First-principles data

| crystal | symmetry | case | measured | functional | V/N [Å³ per atom] |
|---|---|---|---|---|---|
| CClN | #107 | external pressure of 6 GPa | CClN (Pmmn) at ambient pressure: volume 21.63 Å³/atom (diffraction) | rVV10 | 16.7 |
| AsCsNa2 | #166 | - | - | MACE-MPA-0 (machine-learned potential) | 35.5 |